Within GGA-PBE, BaHgO2 (space group R-3m) (+2.4% uniaxial strain along [1-100]) is found to have a mean ε$_{trans}$ of -0.613 %.
Within GGA-PBEsol, Al1 Re2 V1 (space group F$\bar{4}$3m) (under uniaxial strain of +1.5% in the [001] direction) is found to have a volume of 14.0 Å^3/atom.
Al1 As2 In1 (space group P$\bar{3}$m1) (under 2 GPa) was studied in GFN1-xTB (tight binding), where its volume equals 20.7 Å^3/atom.
Co3 O9 P2 (space group I4cm) was studied in PBE+U, where its a-axis length equals 9.108 Å and its c-axis length equals 8.947 Å.
Within GGA-PBE, Ge1 Si3 (space group Cm) (under uniaxial strain of -2% in the [001] direction) is found to have a largest Ge–ligand distance in the first coordination shell of 2.476 Å and a mean ε$_{trans}$ of 0.356 %.
Cd2 Hg1 Te3 (space group C222) (under biaxial strain of +3% in the (001) plane, other dimensions fixed) was studied in rev-vdW-DF2, where its computed VBM–CBM gap equals 0.00 eV.
Cd1 Se2 Zn1 (space group P3m1) was studied in Stillinger-Weber (force field) (remark: without LO-TO splitting), where its maximum zone-center phonon frequency (no LO-TO splitting) equals 318 cm⁻¹.
Within PET-MAD-S 1.6 (machine-learned potential), BaTiO3 (space group Amm2) (+2.4% biaxial strain in the (001) plane, other dimensions held) is found to have an E$_{strained}$ − E$_{unstrained}$ of 15.07 meV/atom and a mean biaxial stress (tension positive) of 7.285 GPa.
Within LAK, Hf1 Nb2 Si4 Ti1 (space group Pm) (remark: doubtful: it includes the strain energy of another functional's geometry) is found to have a formation energy of -0.66 eV per atom.
Within HSE06@PBE, Ge1 O4 Sn1 (space group Cmmm) (uniaxial [010] strain of +1.5%, laterally clamped) is found to have a computed smallest direct gap of 2.232 eV.
Cu (-1.5% isotropic strain within the (110) plane) was studied in EAM (force field), where its volume equals 11.8 Å^3/atom. Experimentally, unstrained Cu (Fm-3m) has a volume of 11.81 Å³/atom (diffraction).
Ni1 Pt1 (space group R$\bar{3}$m) (under uniaxial strain of -1.2% in the [0001] direction) was studied in GGA-PBEsol, where its mean ε$_{trans}$ equals 0.317 %.
Within GGA-PBE, Al1 Cu2 Pt1 (space group C2/m) (under uniaxial strain of -1% in the [100] direction) is found to have a volume of 13.5 Å^3/atom.
Within GGA-PBE, Ga5 In5 La2 Ni1 (space group I$\bar{4}$m2) (-0.8% isotropic strain within the (001) plane) is found to have an a-axis length of 4.574 Å, a c-axis length of 29.31 Å, a calculated density of 6.818 g/cc, an average nearest-neighbor distance of 2.776 Å, a shortest Ni–X distance (X in the first shell) of 2.606 Å and a largest Ni–ligand distance in the first coordination shell of 2.607 Å.
C2 Si1 Zr1 (space group P3m1) (+2% isotropic strain within the (0001) plane) was studied in GGA-PBEsol, where its E$_{strained}$ − E$_{unstrained}$ equals 9.487 meV/atom and its mean biaxial stress (tension positive) equals 5.773 GPa.
Within GGA-PBEsol, Sc2GaN3 (space group P-3m1) (-2.4% uniaxial strain along [11-20], other dimensions held) is found to have an average nearest-neighbor distance of 2.157 Å, a shortest N–X distance (X in the first shell) of 2.121 Å and a largest N–ligand distance in the first coordination shell of 2.222 Å.
Within PBE+D3(BJ), GaSb3Se2Te4 (space group Cm) (remark: doubtful: the cells may differ in a second way, such as a distortion that only some of them made, so their differences needn't come from the stated change) is found to have a volume of 28.1 Å^3/atom.
Pt was studied in GGA-PBE, where its C44 equals 62.68 GPa, its ν$_{H}$ equals 0.399, its aggregate compressional wave velocity V$_{P}$ equals 3.910 km s⁻¹, its transverse elastic wave velocity in the polycrystal equals 1.601 km s⁻¹ and its Debye temperature from elastic constants equals 215.9 K. As measured, Pt (Fm-3m) has a C44 of 76.5 GPa (fcc), a Poisson's ratio of 0.39, a longitudinal speed of sound of 4.08 km/s (polycrystal), a transverse speed of sound of 1.67 km/s (298 K) and a Debye temperature of 240 K (low-temperature value).
Within rev-vdW-DF2, InS (space group P63/mmc) (started as NiAs type) (remark: doubtful: it includes the strain energy of another functional's geometry) is found to have a formation energy of -0.49 eV per atom. In experiments on InS (Pnnm), the formation enthalpy is -138.1 kJ/mol (298.15 K).
Within GGA-PBE, Au2 Cu1 Sn3 (space group Cmc2$_{1}$) is found to have an a-axis length of 4.335 Å, a b lattice parameter of 22.68 Å, a c-axis length of 5.452 Å, a calculated density of 10.08 g/cc, an average nearest-neighbor distance of 2.758 Å and a shortest Au–X distance (X in the first shell) of 2.720 Å.
Within SevenNet-l3i5 (machine-learned potential), pyrite-type HInO$_{2}$ (starting from the Pa-3 structure) is found to have a formation energy of -1.34 eV per atom.
Within PBE+D3, Ag2 As1 I1 Pb1 (space group P3m1) is found to have an incompressibility of 34 GPa.
Within GGA-PBEsol, rock-salt CsH (space group Fm$\bar{3}$m) is found to have a volume of 30.7 Å^3/atom. Experiment gives CsH (Fm-3m) a volume of 32.40 Å³/atom (diffraction).
Within GGA-PBE, Al3 N8 Ta3 (space group P$\bar{6}$) (under 10 GPa) is found to have a computed VBM–CBM gap of 0.61 eV.